Computed values

crystal & symmetry & case & functional & remark & result & experimental value \\
\hline
tantala (Ta$_{2}$O$_{5}$) & Cmmm & - & GGA-PBE & - & atomic volume 14.1 A^3/atom & Ta2O5 (Pmmm): volume 12.73 Å³/atom (diffraction) \\
half-Heusler TiCoSb & F-43m & - & MACE-MPA-0 (machine-learned potential) & without LO-TO splitting & maximum zone-center phonon frequency (no LO-TO splitting) 232 cm-1 & highest zone-centre phonon 264 cm⁻¹ (half-Heusler, 300 K, Raman spectroscopy) \\
Mn2PI & P3m1 & - & DFT-LDA & - & computed bandgap energy 0.00 eV & - \\
CsCl-type LaZn & - & -3% biaxial strain in the (111) plane, other dimensions held & GGA-PBE & - & mean nearest-neighbor separation 3.171 angstrom; shortest Zn nearest-neighbour distance 3.171 angstrom; maximum first-shell bond length around zinc 3.258 angstrom & - \\
LuGaPAs & Pmm2 & -1.6% biaxial strain in the (010) plane & GGA-PBEsol & - & frequency of the lowest Γ-point optical mode (negative values denote imaginary frequencies) 38.93 cm-1 & - \\
Sc5InN6 & P2/m & +2% uniaxial strain along [010], other dimensions held & GGA-PBE & - & hole effective mass m$_{h}$* harmonically averaged over directions 0.435 m_0; total energy per atom referenced to zero strain 5.552 meV atom⁻¹; uniaxial stress (+ tensile, − compressive) 7.436 GPa & - \\
cubic perovskite calcium tin oxide & - & - & r²SCAN & without LO-TO splitting & maximum zone-center phonon frequency (no LO-TO splitting) 758 cm-1 & - \\
vanadium diselenide (VSe$_{2}$) & - & atomically thin sheet & GGA-PBEsol & - & mean nearest-neighbor separation 2.463 angstrom; distance between the outermost atomic planes 3.166 angstrom; lattice parameter a 3.268 angstrom; average Se-site bond length (3 nearest neighbors) 2.463 angstrom & - \\